Within DFT (PBEsol), Zr2TiN2O (I4/mmm) is found to have a volume per atom of 11.1 Å³ per atom.

cubic cobalt rhodite (Fd-3m, no. 227) was studied in PW91, where its magnetic moment equals 0.43 μ_B/atom.

Within LAK, trigonal Cd3O2Se (P-3m1, no. 164) is found to have a volume per atom of 16.9 Å³ per atom.

ScCu2InO4 (P-3m1) was studied in DFT (PBEsol), where its compression modulus equals 142 GPa.

In the lab, FeSe2 (Pnnm) shows a band gap of 0.9 eV. Within hybrid DFT (HSE06), marcasite-type iron diselenide is found to have a calculated band gap of 1.62 eV.

LuYFe4 (F-43m) was studied in PET-OMat-S (machine-learned potential), where its GH equals 44.16 GPa, its Hill-averaged Young's modulus equals 109.2 GPa, its elastic tensor component C11 equals 123.0 GPa, its elastic tensor component C12 equals 42.24 GPa, its elastic tensor component C44 equals 46.87 GPa and its Poisson's ratio (Voigt–Reuss–Hill average) equals 0.237.

In experiments on Fe (Im-3m), the volume is 11.78 Å³/atom (diffraction). Within revPBE, bcc Fe (Im-3m) is found to have a volume per atom of 11.7 Å³ per atom.

In the lab, Rb2PtI6 (Fm-3m) shows a volume of 39.20 Å³/atom (diffraction). Within DFT (PBEsol), Rb2PtI6 (Fm-3m) is found to have a volume per atom of 38.4 Å³ per atom.

Within DFT (PBE), monoclinic MoW3Si8 (C2/m, no. 12) (+1.5% axial strain along [010] at fixed cross-section) is found to have a N(E) within ~0.4 eV of EF of 0.131 states/eV per atom.

SnSiGe2 (R-3m) (+0.75% biaxial strain in the (0001) plane) was studied in DFT (PBE), where its out-of-plane strain normal to (0001) equals -0.407 %.

Within DFT (PBE), a two-dimensional crystal of MoSTe (uniaxially strained by +1% along a shortest lattice vector) (remark: doubtful) is found to have a hole effective mass mh* harmonically averaged over directions of 3.990 m_0.

Within PET-MAD-S 1.6 (machine-learned potential), TaNbN2 (Pmm2) (Pmm2 order with 17% unlike pairs) is found to have a volume per atom of 10.8 Å³ per atom.